Calculated properties

Crystal, Space group, Case, Method, Result, observed
Cs2 Hf1 Li2 Te4, C222, "gap: HSE06, wavelength: 589, thickness: 500", "r2SCAN+rVV10 with independent particles and HSE06's gap, at long wavelengths", long-wavelength refractive index (IPA) 2.23; IPA birefringence Δn(0) in the static limit 0.009, -
Ag1 Li1 Mg2, Fm-3m, -, DFT-r2SCAN, formation energy per atom -0.2 eV per atom, -
Ga1 Hg1 In1 Te4, I-4, -, DD-r2SCANH with spin-orbit coupling, calculated band gap 1.2 eV, -
Dy1 Pt1 Sn1, P-62m, -, DFT-PBE, formation energy per atom -1.1 eV per atom, -
Ac2CoMnO6, C2/m, -, PBE+U, magnetic moment per atom 0.6 Bohr magnetons per atom, -
Ca1 Li1 Sn1, P-6m2, -, DFT-r2SCAN, crystallographic density Dx 3.67 g/cm3; energy relative to competing phases -2 meV atom⁻¹; cohesive energy 2.95 eV per atom; density of states at the Fermi level 0.33 per eV per atom, -
Mn1 Ru1 Y1, Imma, -, DFT-r2SCAN, volume per atom 18 Å3/atom, -
hexagonal MnScO3, -, -, DFT-r2SCAN, calculated smallest direct gap 1.00 eV, -
As1 Pd2, P-62m, -, DFT-r2SCAN, volume per atom 16 Å3/atom, As1 Pd2 (Cmc21): volume 14.98 Å³/atom (diffraction)
Al1 Ta2 V3, P6_3/mmc, -, DFT-r2SCAN, magnetic moment per atom 0.0 Bohr magnetons per atom, -
CeFe2Ni2Si, Cmmm, -, DFT-r2SCAN, volume per atom 14 Å3/atom, -
B1 Nb1 O4, I4_1/a, -, r2SCAN+rVV10, volume per atom 8 Å3/atom, B1 Nb1 O4 (I41/amd): volume 8.81 Å³/atom (diffraction)
K2RhN2, P-3m1, -, DFT-r2SCAN, formation energy per atom -0.2 eV per atom, -
O4 Re1 Ru1, C2/m, -, DFT-r2SCAN, crystallographic density Dx 9.14 g/cm3; cohesive energy 5.64 eV per atom; density of states at the Fermi level 0.314 per eV per atom, -
La2 O9 Y4, C2/m, -, DFT-r2SCAN, formation energy per atom -3.8 eV per atom, -
YbHgPb, P63/mmc, -, DFT-r2SCAN, magnetic moment per atom 0.0 Bohr magnetons per atom, -
BiSe, Pnnm, -, DFT-HSE06, calculated band gap 0.0 eV, -
thallium oxyfluoride, Pnma, -, DFT-r2SCAN, magnetic moment per atom 0.0 Bohr magnetons per atom, -
KV(BO3)2, R-3, -, r2SCAN+rVV10, calculated band gap 1.6 eV, -
Ta3MoB4, Pmm2, -, DFT-PBE, volume per atom 11 Å3/atom, -
Al2 Ba1 Si4, Cmc2_1, -, r2SCAN+D3, volume per atom 22 Å3/atom, -
Ag2BaTiS4, Fddd, -, DFT-PBE, volume per atom 24 Å3/atom, -
Li3Pd2Ag4Al3, I4/mmm, -, DFT-r2SCAN, G-modulus 39 GPa; E 103 GPa, -
Li2CN2, I4/mmm, -, DFT-HSE06, calculated smallest direct gap 4.88 eV, -
Li4 Rh8 Sn3, Pm-3m, -, DFT-r2SCAN, crystallographic density Dx 9.06 g/cm3; energy relative to competing phases 222 meV atom⁻¹; cohesive energy 4.25 eV per atom; density of states at the Fermi level 0.54 per eV per atom, -
Mo1 Re3 Zr2, P6_3/mmc, -, DFT-PBE, G-modulus 57.1 GPa; E 158 GPa, -
C1 Cr2 Ru2, P6_3/mmc, -, DFT-r2SCAN, bulk elastic modulus 228 GPa, -
As1 Mn1 N1 Y1, Pmmn, -, DFT-r2SCAN, magnetic moment per atom 0.0 Bohr magnetons per atom, -
As1 Ca1 Li1 O4, I-4, -, DFT-r2SCAN, calculated smallest direct gap 5.54 eV, -
Mn1 Na1 O4 V1, Cmcm, -, DFT-r2SCAN, maximum on-site magnetic moment 4.04 Bohr magnetons; μ0M 0.00 T; energy advantage of parallel spin alignment over the best alternative arrangement -11 meV per magnetic atom, -
Au7 Cu1, C2/m, -, DFT-r2SCAN, crystallographic density Dx 17.54 g/cm3; energy relative to competing phases 41 meV atom⁻¹; density of states at the Fermi level 0.24 per eV per atom, -
O3 Re1 Sr1, R-3c, -, "r2SCAN linear response, Monte Carlo", Néel temperature from linear-response theory 1085 K, -